{"formula": "ordered Mo0.5W0.5PCl", "sg": "#187", "case": "fixed MoWP2Br2 cell", "xc": "PBE+D3(BJ)", "density of states within about 0.2 eV of the Fermi energy [states/eV per atom]": 0.977}
{"formula": "CPbSiSn", "sg": "#160", "xc": "rev-vdW-DF2", "lattice parameter along the a axis [angstrom]": 3.309, "lattice parameter c [angstrom]": 52.84, "D_calc [g cm⁻³]": 7.279, "⟨dNN⟩ [angstrom]": 2.390, "shortest Si–neighbor distance in the first coordination shell [angstrom]": 1.835, "maximum distance from Si to its first-shell neighbors [angstrom]": 1.993}
{"formula": "ordered SnS0.5Te1.5", "sg": "#156", "xc": "r2SCAN+rVV10", "calculated energy gap [eV]": 0.0}
{"formula": "Al3Ga2InN6", "sg": "#8", "xc": "DFT-PBE", "lattice parameter along the a axis [angstrom]": 11.92, "cell length b [angstrom]": 3.222, "lattice parameter c [angstrom]": 7.662, "D_calc [g cm⁻³]": 4.900, "⟨dNN⟩ [angstrom]": 1.938, "lattice parameter β (conventional cell) [deg]": 105.0}
{"formula": "Cs2PbSnI6", "sg": "P4/m", "xc": "DFT (LDA)", "directionally averaged hole effective mass (harmonic mean) [m_e]": 0.098, "Hill-averaged shear modulus GH [GPa]": 7.05, "VRH Young's modulus [GPa]": 19.02, "single-crystal elastic constant C11 [GPa]": 26.15, "single-crystal elastic constant C12 [GPa]": 19.83}
{"formula": "CaCdMg2Se4", "sg": "#8", "xc": "HSE06@PBE", "calculated direct band gap [eV]": 2.808}
{"formula": "wolframite nickel tungstate", "case": "FM ordering", "xc": "DFT-r2SCAN", "enthalpy of formation [eV per atom]": -2.0, "measured": "NiWO4 (P2/c): formation enthalpy = -1130 kJ/mol (298 K, Kubaschewski's thermochemical tables)"}
{"formula": "AlMo4Se8", "sg": "#216", "xc": "DFT (LDA)", "net magnetization [μ_B/atom]": 0.0}
{"formula": "ordered CdSe0.75Te0.25", "sg": "#156", "xc": "SevenNet-0 (machine-learned potential)", "enthalpy of formation [eV per atom]": -0.6}
{"formula": "WMo2Si6", "sg": "C222", "case": "+0.75% biaxial strain in the (010) plane", "xc": "DFT-PBE", "volume per atom [A^3/atom]": 14}
{"formula": "MnCr2O4 (manganese chromite)", "sg": "#109", "case": "(100) plane strained biaxially by +3%", "xc": "DFT-PBEsol", "maximum atom-resolved spin moment [μB]": 4.236, "average in-plane stress (σxx + σyy)/2 (tensile > 0) [GPa]": 7.821}
{"formula": "BInNP", "sg": "#160", "xc": "DFT-HSE06", "calculated direct band gap [eV]": 0.886}
{"formula": "N3Sc2Y", "sg": "#139", "xc": "revPBE", "remark": "doubtful: it includes the strain energy of another functional's geometry", "enthalpy of formation [eV per atom]": -1.6}
{"formula": "LaSi2 (lanthanum disilicide)", "sg": "#191", "xc": "DFT-PBE", "lowest zone-centre optic mode frequency (negative when imaginary) [1/cm]": 80.25}
{"formula": "BeCdSeTe", "sg": "#25", "xc": "PET-OMat-S+D3(BJ) (machine-learned potential)", "volume per atom [A^3/atom]": 25}
{"formula": "NbSe3Te5W3", "sg": "#6", "xc": "r2SCAN+rVV10", "density of states within about 0.4 eV of the Fermi energy [states/eV per atom]": 0.301}
{"formula": "BaCo3O6Sr2", "sg": "#5", "xc": "rigid-ion Morse (force field)", "remark": "doubtful: it relaxed to a cell whose proportions differ from the given one's by over 8%", "volume per atom [A^3/atom]": 16}
{"formula": "BaClP", "sg": "#9", "case": "(001) plane strained biaxially by -3%", "xc": "DFT-r2SCAN", "volume per atom [A^3/atom]": 30}
{"formula": "PdNiAg2", "sg": "Pmmm", "xc": "DFT-PBE", "remark": "doubtful", "density of states within about 0.2 eV of the Fermi energy [states/eV per atom]": 0.962, "degree of spin polarisation around EF [%]": -56.11}
{"formula": "ordered Ga0.5Al0.5N", "sg": "#123", "case": "-3% [001] uniaxial strain", "xc": "GW (G₀W₀@PBE)", "calculated direct band gap [eV]": 2.721}
{"formula": "ordered In0.25Al0.75P", "sg": "#6", "xc": "DFT-r2SCAN", "volume per atom [A^3/atom]": 22}
{"formula": "ordered W0.5Mo0.5Se2", "case": "nanosheet, -1% in-plane biaxial strain", "xc": "DFT-PBE", "directionally averaged hole effective mass (harmonic mean) [m_e]": 0.556, "strain energy per atom [meV per atom]": 3.077, "mean normal membrane stress (tension positive) [N/m]": -1.434}
{"formula": "LiNi2Sn", "sg": "Fm-3m", "case": "on the lattice of MnNi2Sn", "xc": "DFT-PBEsol", "net magnetization [μ_B/atom]": 0.0}
{"formula": "PtIr7Ge7Si", "sg": "Cm", "xc": "DFT-r2SCAN", "volume per atom [A^3/atom]": 16}
{"formula": "BiSbSeTe2", "sg": "#160", "xc": "PBE+D3(BJ)", "enthalpy of formation [eV per atom]": -0.2}
{"formula": "InCu7O4", "sg": "C2/m", "case": "+1.2% biaxial strain in the (001) plane", "xc": "MACE-MPA-0 (machine-learned potential)", "strain energy per atom [meV per atom]": 0.557, "average in-plane stress (σxx + σyy)/2 (tensile > 0) [GPa]": 0.519}
{"formula": "La2Mn3Na2O10", "sg": "#139", "xc": "PBE+U", "maximum atom-resolved spin moment [μB]": 3.250}
{"formula": "AlN3ScY", "sg": "#156", "case": "+1.6% [1-100] uniaxial strain", "xc": "DFT-PBE", "calculated energy gap [eV]": 0.4}
{"formula": "ordered W0.5Mo0.5N", "sg": "#187", "xc": "optB88-vdW", "density of states within about 0.2 eV of the Fermi energy [states/eV per atom]": 0.428}
{"formula": "ZrOS", "sg": "P213", "case": "+1.5% biaxial strain in the (001) plane", "xc": "DFT-PBEsol", "volume per atom [A^3/atom]": 15, "measured": "unstrained ZrOS (P213): volume = 15.40 Å³/atom (diffraction)"}
{"formula": "ordered Ba0.5Sr0.5ZrO3", "sg": "#123", "case": "(001) plane strained biaxially by -0.75%", "xc": "DFT-PBEsol", "CBM effective mass [m_e]": 0.48}
{"formula": "Ag5PS4Cl2", "sg": "Amm2", "case": "+1.6% biaxial strain in the (010) plane, other dimensions held", "xc": "HSE06@PBE", "calculated direct band gap [eV]": 2.806}